Computed values

Crystal & Symmetry & Case & experiment & Method & Remark & Result \\
\hline
HfGeSiN4 & I212121 & neutral Ge vacancy, 28-atom cell & - & MGGAC & doubtful: the cell, or its vacuum, may be too small for this result & net spin magnetization integrated over the cell 2 μ_B; maximum atom-resolved spin moment 0.530 μ_B \\
TiPd$_{5}$Si & No. 123 & neutral Pd self-interstitial, 28-atom cell, from the pure elements & - & PET-OMat-S (machine-learned potential) & - & ΔE$_{f}$ 1.48 eV \\
VPt3 & P63/mmc & (0001) surface, 8.9 Å film & - & PBEsol & - & surface energy per unit area 1.91 J m⁻² \\
SrCuAs(11$\bar{2}$0) & No. 187 & 4.2 Å film & - & HSE06+BSE & - & E$_{b}$ (lowest direct exciton) 0.639 eV \\
YScIn2N4 & P2/m & - & - & DD-r²SCANH & - & calculated largest energy gap near the Fermi level 3.110 eV; calculated HOMO-LUMO gap 3.110 eV \\
Mg$_{3}$Cd$_{3}$Se$_{5}$Te & No. 156 & As-on-Se substitution (site 5 of 5), 1 in 20 & - & r²SCANh & doubtful: the moment doesn't fit the electron count, so bands are partly filled on this k-mesh & calculated largest energy gap near the Fermi level 1.151 eV; calculated HOMO-LUMO gap 0.000 eV; net spin magnetization integrated over the cell 0.500 μ_B; maximum atom-resolved spin moment 0.246 μ_B \\
Hf$_{6}$InN(11$\bar{2}$0) & No. 148 & 4.2 Å film & - & HSE06 & - & calculated electronic band gap 0.00 eV \\
Sr4MoAlO8 & Cmmm & neutral Al interstitial, 28-atom cell & - & r2SCAN & doubtful: differences from other cells or methods may come from unequal k-meshes, smearings or other settings & maximum atom-resolved spin moment 1.438 μ_B \\
HfPt$_{2}$Cu(001) & No. 59 & 9.6 Å film & - & BEEF-vdW & - & density of states within about 0.2 eV of the Fermi energy 0.359 states/eV per atom \\
Cd4SeTe3 & Cm & - & - & HSE06 & - & calculated electronic band gap 1.27 eV \\
Al$_{7}$P$_{3}$As$_{4}$ & No. 1 & - & - & optB86b-vdW & - & calculated largest energy gap near the Fermi level 1.419 eV; calculated HOMO-LUMO gap 1.419 eV \\
Cu$_{6}$BiPS$_{8}$ & No. 216 & - & - & PBEsol & - & heat of formation -0.23 eV atom⁻¹ \\
BaAuSn(100) & No. 44 & 7.4 Å film & - & PBEsol & - & vacuum work function 3.01 eV \\
PbCd$_{3}$Se$_{2}$S$_{2}$ & No. 8 & - & - & N12 & - & bulk elastic modulus 28 GPa \\
RbSb & P21/c & (010) surface, 10.7 Å film & - & r2SCAN & - & VBM depth below vacuum 3.01 eV \\
scandium(III) telluride(11$\bar{2}$0) & No. 148 & 14.1 Å film & - & r2SCAN & - & VBM depth below vacuum 5.72 eV \\
V$_{3}$Cr$_{4}$(11$\bar{2}$0) & No. 160 & 10.1 Å film & - & HSE06 & doubtful: it includes the strain energy of another functional's geometry & surface energy per unit area 3.38 J m⁻² \\
Zr$_{3}$RhCo$_{2}$Ga$_{3}$(10$\bar{1}$0) & No. 189 & 12.0 Å film & - & HSE06 & - & density of states within about 0.2 eV of the Fermi energy 0.503 states/eV per atom \\
Mg2Ga & P-62m & - & - & PBEsol+D3(BJ) & - & calculated electronic band gap 0.00 eV \\
LaInOSe$_{2}$(110) & No. 39 & 7.9 Å film & - & HSE06 & - & calculated electronic band gap 2.34 eV \\
La$_{3}$CePt$_{16}$In$_{4}$ & No. 215 & - & - & MACE-MPA-0 (machine-learned potential) & - & cell volume per atom 19.2 Å3/atom \\
Ge$_{2}$SiC & No. 6 & P-on-Si substitution (next to 3 C), 1 in 6 & - & LDA & - & density of states within about 0.4 eV of the Fermi energy 0.108 states/eV per atom \\
URuB$_{4}$(010) & No. 65 & 4.7 Å film & - & HSE06 & - & vacuum work function 3.39 eV \\
Ba6Ga5O & R-3c & neutral Ba vacancy, 24-atom cell & - & rev-vdW-DF2 & doubtful: the average over energy may be far from the value at the Fermi level itself, and can even change the other way & density of states within about 0.4 eV of the Fermi energy 0.477 states/eV per atom \\
Sc3Rh2 & P-3m1 & (0001) surface, 5.5 Å film & - & PET-OMat-S (machine-learned potential) & - & surface energy per unit area 0.83 J m⁻² \\
Bi$_{2}$AsSe & No. 166 & - & - & r2SCAN & - & density of states within about 0.2 eV of the Fermi energy 0.527 states/eV per atom; Fermi velocity averaged over the Fermi surface 8.973 10⁵ m/s \\
ordered Mg$_{0.2}$Cd$_{0.4}$Hg$_{0.4}$S(100) & No. 44 & 8.2 Å film & - & HSEsol & doubtful: it includes the strain energy of another functional's geometry & surface energy per unit area 0.40 J m⁻² \\
MgSc$_{3}$In$_{2}$(10$\bar{1}$0) & No. 164 & 12.9 Å film & - & HSE06 & doubtful: it includes the strain energy of another functional's geometry & surface energy per unit area 1.27 J m⁻² \\
VNi$_{6}$Ge$_{6}$(10$\bar{1}$1) & No. 191 & 7.5 Å film & - & r²SCAN+rVV10 & - & density of states within about 0.2 eV of the Fermi energy 0.582 states/eV per atom; spin polarisation near the Fermi level -0.19 %; maximum atom-resolved spin moment 2.428 μ_B \\
SrBiO$_{2}$Cl & No. 11 & neutral Cl self-interstitial, 30-atom cell & undoped SrBiO2Cl (Cmcm): band gap = 3.5 eV (powder) & DD-RSH-CAM & - & calculated largest energy gap near the Fermi level 3.572 eV; calculated HOMO-LUMO gap 2.333 eV; net spin magnetization integrated over the cell 1 μ_B; maximum atom-resolved spin moment 0.230 μ_B \\
ordered MgPt$_{2}$Al$_{0.5}$Ga$_{1.5}$ & No. 42 & - & - & PET-MAD-S 1.6 (machine-learned potential) & - & transverse wave speed c$_{T}$ in a polycrystalline solid 1.813 km s⁻¹; Debye temperature derived from elastic moduli 237.4 K \\
RuIr3 & P63/mmc & (10-10) surface, 9.4 Å film & - & HSE06 & - & calculated electronic band gap 0.00 eV \\